We ran PBE+D3 on monoclinic Cs$_{2}$CO$_{3}$ (#14) and found that its volume per atom is 21.5 Å^3/atom. Experimentally, it has a volume of 21.21 Å³/atom (diffraction).
When zinc-blende CdSe (F-43m) is calculated with r2SCAN+D4, the volume per atom is 28.5 Å^3/atom. Experimentally, CdSe (P63mc) has a volume of 28.05 Å³/atom (diffraction).
We ran rev-vdW-DF2 on tetragonal CsAg$_{5}$Te$_{3}$ (#136) and found that its volume per atom is 27.1 Å^3/atom. Measurements on CsAg5Te3 (P42/mnm) find a volume of 27.51 Å³/atom (diffraction).
We ran revTPSS on otavite (CdCO3) (R-3c) and found that its volume per atom is 11.7 Å^3/atom. Measurements on it find a volume of 11.39 Å³/atom (diffraction).
When orthorhombic As$_{2}$O$_{5}$ (#19) is calculated with r2SCAN+D3, the volume per atom is 12.1 Å^3/atom. As measured, As2O5 (P212121) has a volume of 12.07 Å³/atom (diffraction).
When trigonal Pd$_{2}$In$_{3}$ (#164) is calculated with AM05, the volume per atom is 19.6 Å^3/atom.
When delafossite AgInO2 (R-3m) is calculated with SCAN, the volume per atom is 14.7 Å^3/atom. Experiment gives it a volume of 14.63 Å³/atom (diffraction).
We ran vdW-DF2 on orthorhombic EuCdGeS$_{4}$ (#40) and found that its volume per atom is 26.2 Å^3/atom.